DFT results

| Compound | Space group | System | experiment | Functional | Result |
|---|---|---|---|---|---|
| SnGeSb2Te5 | Cm | +2% uniaxial strain along [001], other dimensions held | - | DFT (PBE) | energy relative to the unstrained cell 1.176 meV/atom; uniaxial stress, positive in tension 0.636 GPa |
| Ni4GeSi | Pmc21 | -2.4% biaxial strain in the (100) plane | - | PET-OMat-S (machine-learned potential) | volume 11.2 Å³/atom |
| tetragonal Ba₂FeNbO₆ | P4/mmm | -1% biaxial strain in the (001) plane | - | DFT (PBEsol) | lattice constant a 3.954 Å; lattice constant c 8.348 Å; density 6.609 g/cm³; mean distance to the nearest neighbour 2.130 Å; shortest distance from Nb to its first shell of neighbours 1.969 Å; longest distance from Nb to its first shell of neighbours 1.977 Å |
| hexagonal Ba₂CuTe₃ | P6̄ | - | - | PBE+D3 | density of states at the Fermi level 1.358 states/eV per atom |
| tetragonal Mn₃PtN | P4̄m2 | -3.6% biaxial strain in the (001) plane | - | rSCAN | net magnetic moment 0.00 μB/atom |
| WMoS2Se2 | P3m1 | - | WMoS2Se2 (alloy, P63/mmc): optical gap 1.74 eV (nanostructure, UV-Vis absorbance) | PBE+D3(BJ) | calculated band gap 0.71 eV |
| monoclinic LiAgGeS₃ | P2₁ | -1% biaxial strain in the (001) plane | - | PET-OMat-S (machine-learned potential) | volume 21.6 Å³/atom |
| rhombohedral Li₄CaCdSn₂ | R3̄m | on the lattice of Li4CaCdGe2 | - | revPBE | density of states within about 0.2 eV of the Fermi level 0.214 states/eV per atom |
| tetragonal Fe₆PtNi | P4/mmm | -0.5% uniaxial strain along [100] | - | DFT (PBE) | calculated band gap 0.00 eV |
| cubic ZnTe | F4̄3m | - | band gap 2.28 eV (cubic, 300 K, direct) | HSE06@PBE | calculated smallest direct gap 1.897 eV |
| orthorhombic TiMoCoAl | Pmmm | -3% biaxial strain in the (010) plane | - | WC | volume 13.2 Å³/atom |
| trigonal W₂Mo₂S₃Se₅ | P3m1 | at 8 GPa | - | GFN1-xTB (tight binding) | calculated smallest direct gap 1.510 eV |
| orthorhombic TiWAl₂ | Pmmm | - | - | DFT (PBE) | formation energy -0.22 eV/atom |
| CuCoTiO4 | Imma | -1% biaxial strain in the (001) plane | - | DFT (PBEsol) | energy relative to the unstrained cell 1.777 meV/atom; mean in-plane stress, positive in tension -2.688 GPa |
| MoReS2Te2 | Imm2 | - | - | DFT (PBE) | lattice constant a 7.066 Å; lattice constant b 7.366 Å; lattice constant c 10.33 Å; density 7.433 g/cm³; mean distance to the nearest neighbour 2.505 Å; shortest distance from S to its first shell of neighbours 2.352 Å |
| cubic ZrSiO₄ | F4̄3m | -0.5% biaxial strain in the (110) plane | - | SevenNet-0 (machine-learned potential) | energy relative to the unstrained cell 0.381 meV/atom; mean in-plane stress, positive in tension -0.505 GPa |
| trigonal Ga₂AlP₃ | P3m1 | - | - | GW (G0W0@PBE) | calculated band gap 2.23 eV |
| rhombohedral Sc₂InGaO₆ | R3 | -1.5% uniaxial strain along [1-100] | - | r2SCAN meta-GGA | energy relative to the unstrained cell 1.794 meV/atom; uniaxial stress, positive in tension -3.355 GPa |
| SrZn2 | Cmmm | - | SrZn2 (Imma): volume 24.28 Å³/atom (diffraction) | DFT (PBEsol) | volume 24.1 Å³/atom |
| trigonal K₂BiAsSnS₆ | P3 | +3% biaxial strain in the (0001) plane | - | DFT-LDA | calculated band gap 1.22 eV |
| ZrMo3Te8 | Pm | at 1 GPa | - | vdW-DF-cx | calculated band gap 0.00 eV |
| tetragonal Pb₂ZrSnO₆ | P4/mmm | - | - | DFT (PBE) | formation energy -1.84 eV/atom |
| ScInN2 | P-6m2 | +2.4% uniaxial strain along [0001] | - | DFT (PBEsol) | lattice constant a 3.700 Å; lattice constant c 4.758 Å; density 5.528 g/cm³; mean distance to the nearest neighbour 2.136 Å; shortest distance from In to its first shell of neighbours 2.136 Å; longest distance from In to its first shell of neighbours 2.379 Å |
| hexagonal Pt₃Zn₃Sn₂ | P6̄m2 | +1.5% biaxial strain in the (0001) plane | - | DFT (PBEsol) | energy relative to the unstrained cell 3.492 meV/atom; mean in-plane stress, positive in tension 2.071 GPa |